Calculations on Ag2HgZrS2TeSe in P1 with GGA-PBEsol (remark: doubtful) yield a directional harmonic mean hole mass ⟨1/m_h*⟩⁻¹ of 0.636 m_0.
With HISS, we obtain for AgCuZnSiTe₄ in I4̄ a calculated electronic band gap of 1.81 eV.
With PBEsol+D3(BJ), we obtain for Li₂AgAsS₄ in I4̄2m a volume of 19.6 A^3/atom.
With HSE06 hybrid DFT, we obtain for Ni₃In₂Bi in P6/mmm a volume of 17.5 A^3/atom.
With GGA-PBEsol, we obtain for AlWN₃ in P2₁/m a modulus of rigidity (Hill average) of 36.86 GPa, a Hill-averaged Young's modulus of 90.46 GPa, a ν_VRH of 0.227, a speed of sound (longitudinal, polycrystalline) of 3.995 km/s and a S-wave velocity of the polycrystalline material of 2.373 km/s.
In experiments on unstrained NbPO5 (P4/n), the volume is 11.97 Å³/atom (298 K, diffraction). With HSE06 hybrid DFT, we obtain for high-temperature tetragonal NbPO₅ (-0.8% biaxial strain in the (100) plane) a volume of 12.1 A^3/atom.
Calculations on Ta₃NbTe₈ in R3̄m with rVV10 yield a bulk modulus K of 35 GPa.
With PET-MAD-S 1.6 (machine-learned potential), we obtain for FrYSe₂ in R3̄m (+0.8% uniaxial strain along [11-20]) a volume of 34.1 A^3/atom.
Calculations on GeSi₆C in P3m1 (on the lattice of SnSi6C) with DFT-LDA yield an electronic DOS in a window of about ±0.2 eV centered on the Fermi energy of 0.100 states/eV per atom.
With HSE06 hybrid DFT, we obtain for Cs₄CdHgBr₂ in Amm2 an electronic DOS in a window of about ±0.4 eV centered on the Fermi energy of 0.378 states/eV per atom and an enthalpy of mixing ΔH_mix from the Cmcm end members Cs₂HgBr and Cs₂CdBr of -1.483 meV per atom.
Calculations on Ag₅Se in P6̄2m with HSE06 hybrid DFT yield an electronic DOS in a window of about ±0.2 eV centered on the Fermi energy of 0.162 states/eV per atom.
Calculations on FrAgCu₂Se₂ in C2/m with r2SCAN meta-GGA yield an ε_s of 6.5.
With LDA (VWN), we obtain for HfPtSSe₃ in P3m1 (+3% biaxial strain in the (0001) plane) a calculated electronic band gap of 0.30 eV.
With DD-PBE0, we obtain for LaInO₃ in P6₃/mmc a calculated direct gap E_g,dir of 4.564 eV.
Calculations on ScIr₂NiB in P4/mmm with GGA-PBEsol yield a bulk modulus K of 231 GPa.
Calculations on BeZn₄S₄Se in R3m with MS1 (remark: doubtful: it includes the strain energy of another functional's geometry) yield an E_form of -0.80 eV atom⁻¹.
With MS0, we obtain for CuAg₂SnTe₄ in I4̄2m (remark: doubtful: it includes the strain energy of another functional's geometry) an E_form of -0.13 eV atom⁻¹.
Calculations on BaRh₂Cu in R3̄m with HSE06 hybrid DFT yield an electronic DOS in a window of about ±0.2 eV centered on the Fermi energy of 0.384 states/eV per atom and an average Fermi velocity of 4.436 10⁵ m/s.
With DFT-LDA, we obtain for Sc₄MoAl₃ in I4/mmm (remark: doubtful: it includes the strain energy of another functional's geometry) an E_form of -0.37 eV atom⁻¹.
Calculations on MgMoRu₂ in P4/mmm with GGA-PBEsol yield a mean ρ_0 × λ over crystal directions of 13.14 10⁻¹⁶ Ω m², a basal-plane ρλ of 10.21 10⁻¹⁶ Ω m², a c-axis resistivity–mean free path product of 30.77 10⁻¹⁶ Ω m², a ν_VRH of 0.285, a speed of sound (longitudinal, polycrystalline) of 5.787 km/s and a S-wave velocity of the polycrystalline material of 3.173 km/s.
Calculations on SrInAlTe₄ in P4/nbm with TASK yield a CBM effective mass of 0.23 m_0.
Calculations on Ba₂LaNbO₆ in R3̄ (-0.8% biaxial strain in the (0001) plane) with GGA-PBEsol yield an energy difference ΔE with respect to the unstrained lattice of 1.396 meV per atom and a ⟨σ_∥⟩ (tension positive) of -1.751 GPa.
With HSE06 hybrid DFT, we obtain for AgGaSTe in Cc a directional harmonic mean hole mass ⟨1/m_h*⟩⁻¹ of 0.299 m_0.
With rVV10, we obtain for Hf₂S₃Se in P3̄m1 a minimum optical phonon frequency ω_min at the Γ point (imaginary modes negative) of 52.66 cm⁻¹.